Calculated properties

## cadmium zinc telluride (Cd2ZnTe3) (Imm2)
LDA results
elastic Debye temperature: 185.3 K

## Ti2Sn3O10 (P42/mnm)
rigid-ion Morse (force field) results
elastic Debye temperature: 667.9 K

## Co (Fm-3m)
LDA results
elastic Debye temperature: 558.5 K
lab value: Debye temperature = 410 K (cubic)

## NiFe2 (Fm-3m)
RPBE results
elastic Debye temperature: 162.5 K
lab value: NiFe2 (alloy, Fm-3m): Debye temperature = 372.7 K (from elastic constants, from ultrasonic elastic constants at 298 K)

## TaAs (P-6m2)
optB88-vdW results
elastic Debye temperature: 371.8 K

## Cd2BeSSe2 (I-4m2)
r²SCAN results
elastic Debye temperature: 251.5 K

## hexagonal diamond Si (P6_3/mmc)
PBE results
elastic Debye temperature: 637.2 K
lab value: Si (Fd-3m): Debye temperature = 640 K (bulk value)

## Ga5NP3As (Imm2)
PET-OMat-S (machine-learned potential) results
elastic Debye temperature: 413.9 K

## Ga2Al4As3Sb3 (Cm)
PET-OMAD-S (machine-learned potential) results
elastic Debye temperature: 294.4 K

## ordered ZnSe0.5Te0.5 (P3m1)
PBEsol results
elastic Debye temperature: 231.0 K

## NbP (P-6m2)
PET-OMat-S (machine-learned potential) results
elastic Debye temperature: 558.2 K

## Ge11Si (Cm)
Tersoff (force field) results
elastic Debye temperature: 392.3 K

## lutetium gallium aluminum oxide (LuGa2AlO6) (R3)
PBE results
elastic Debye temperature: 518.2 K

## lutetium tantalum oxide (LuTaO4) (P2_1)
PBE results
elastic Debye temperature: 430.0 K

## intermetallic NiCuAl2 (P4/mmm)
PBEsol results
elastic Debye temperature: 487.9 K

## ordered Zr0.5Ti0.5CoP (P-4m2)
LDA results
elastic Debye temperature: 558.1 K

## intermetallic LiAl3 (I4/mmm)
PBE results
elastic Debye temperature: 520.4 K

## ordered InP0.25As0.5Sb0.25 (Amm2)
PET-OMat-S (machine-learned potential) results
elastic Debye temperature: 226.5 K

## scandium copper gallium oxide (ScCu2GaO4) (C2/m)
PBEsol results
elastic Debye temperature: 446.6 K

## ordered In0.75Al0.25P0.75Sb0.25 (Amm2), on the lattice of Ga3AlP3Sb
PBE results
elastic Debye temperature: 198.7 K

## AuGaAsCl (I212121)
PBE results
elastic Debye temperature: 170.6 K

## In2B3As5 (Imm2)
PET-OMAD-S (machine-learned potential) results
elastic Debye temperature: 371.8 K

## yttrium gallium nitride (Y3GaN4) (Cmmm), on the lattice of Y3InN4
PBEsol results
elastic Debye temperature: 453.2 K

## titanium molybdenum carbide (TiMoC2) (P4/mmm)
r²SCAN results
elastic Debye temperature: 863.1 K